Simulation summary

r²SCAN+rVV10 run on perovskite (BaTiO₃)_8 containing 7 substitutional Zr at Ti positions, one SQS supercell relaxed to zero stress, P1 symmetry, pseudocubic a ≤ b ≤ c (remark: not checked against measurements; its symmetry isn't settled) finished: unit-cell dimension a = 4.170 Å, cell length b = 4.170 Å, unit-cell edge length c = 4.170 Å, volume per f.u. = 72.52 Å3, mean bridging-anion bond angle between neighbouring octahedra = 178.3 °
r²SCAN+rVV10 run on wz-AlN with a cation-site Sc concentration of 8.33%, (0001) film, +2% epitaxial strain, one Al₄₄Sc₄N₄₈ SQS supercell (remark: not checked against measurements) finished: a-axis length = 3.205 Å, cell parameter c = 4.912 Å
DFT (r2SCAN) run on rock salt AlN with Cr on 25% of the cation sites, stress-free, one quasi-random Al36Cr12N48 cell (remark: not checked against measurements; an electronic state is unsure) finished: a-axis length = 4.077 Å
r²SCAN+rVV10 run on polar orthorhombic (Pca21) ZrO₂ with Ce on 25% of the cation sites, zero external stress, random alloy modelled by one Zr₂₄Ce₈O₆₄ SQS (remark: the polar phase is strongly distorted) finished: a-axis length = 5.328 Å, b-axis length = 5.173 Å, cell parameter c = 5.196 Å
hybrid DFT (HSE06) run on polar orthorhombic (Pca21) Hf0.75Zr0.25O2 with Ga on 6.25% of the cation sites and compensating vacancies on 1.56% of the O sites, stress-free, one quasi-random Hf23Zr7Ga2O63 cell (remark: not checked against measurements) finished: a-axis length = 5.252 Å, b-axis length = 5.027 Å, cell parameter c = 5.062 Å
DFT (r2SCAN) run on layer-ordered wurtzite AlN with La on 25% of cation sites, all in every second (0001) cation layer, supercell of Al₃₆La₁₂N₄₈, σ_ij = 0 for all components (remark: not checked against measurements) finished: a-axis length = 3.313 Å, cell parameter c = 5.397 Å
DFT (r2SCAN) run on Zn-doped wurtzite Al₀.₇₅Sc₀.₂₅N with 18.8% cation substitution and compensating N vacancies on 6.25% of N sites, zero external stress, random alloy modelled by one Al₂₇Sc₁₂Zn₉N₄₅ SQS (remark: not checked against measurements) finished: a-axis length = 3.274 Å, cell parameter c = 5.076 Å
DFT (PBEsol) run on V₃B₄ in Immm finished: unit cell dimension a = 2.9593 Å, b-axis length = 3.0051 Å, cell parameter along the c axis = 13.1191 Å; vs experimental value: a = 2.982, b = 3.06, c = 13.225 Å (295 K, diffraction, on the paper's own axes)